Computed values

- CaMg$_{3}$ (P6$_{3}$/mmc): HSE06 hybrid DFT V/N 27.3 Å³ per atom
- Mg$_{4}$P$_{6}$Sb$_{12}$S (I$\bar{4}$3m): r2SCAN meta-GGA V/N 32.5 Å³ per atom
- Sn$_{4}$Cu$_{2}$In (R$\bar{3}$m), under biaxial strain of -1% in the (11$\bar{2}$0) plane: GGA-PBEsol V/N 22.3 Å³ per atom
- D022 Ni$_{3}$W: PET-OMat-S (machine-learned potential) V/N 11.9 Å³ per atom
- Ga$_{3}$InAs$_{2}$Sb$_{2}$ (Amm2), external pressure of 2 GPa: r2SCAN meta-GGA V/N 26.4 Å³ per atom
- ZnCd$_{4}$S$_{4}$Se (R3m): GGA-PBEsol V/N 24.2 Å³ per atom
- GaSbNAs (Pmn2$_{1}$): WC V/N 20.0 Å³ per atom
- Na$_{5}$RbH$_{6}$ (P$\bar{6}$2m): SevenNet-l3i5 (machine-learned potential) V/N 16.6 Å³ per atom
- Fe$_{2}$Y$_{2}$CSi$_{2}$ (C2/m), external pressure of 1.5 GPa: GGA-PBEsol V/N 14.8 Å³ per atom
- SnCdGe$_{2}$As$_{4}$ (I$\bar{4}$): PET-OMat-S (machine-learned potential) (remark: doubtful: it relaxed to a cell whose proportions differ from the given one's by over 8%) V/N 28.3 Å³ per atom
- zinc orthostannate (I4$_{1}$/amd), external pressure of 9 GPa: SCAN+rVV10 V/N 10.0 Å³ per atom
- NbFr$_{2}$SeCl$_{5}$ (I4mm), +1.5% strain applied along the [001] axis: r²SCAN+SOC V/N 33.7 Å³ per atom
- Ta7W (Cmmm): TM V/N 17.6 Å³ per atom
- PtTaSi (P6$_{3}$mc): SCAN+rVV10 V/N 15.0 Å³ per atom
- PbPd$_{5}$ (R32): GGA-PBEsol V/N 15.8 Å³ per atom
- antimony trifluoride (Ama2): r²SCAN+D3(BJ) V/N 15.9 Å³ per atom [measured: volume = 16.76 Å³/atom (diffraction)]